We ran PBEsol on rock-salt potassium chloride (remark: without LO-TO splitting) and found that its highest phonon wavenumber at q = 0 (without LO–TO splitting) is 139 1/cm. Experiment gives it a highest zone-centre phonon of 145.4 cm⁻¹.
We ran PET-MAD-S 1.6 (machine-learned potential) on the Os-Ag-Zn-Ga compound Os₂AgZn₄Ga (R3̄m, no. 166) (remark: without LO-TO splitting) and found that its highest phonon wavenumber at q = 0 (without LO–TO splitting) is 211 1/cm.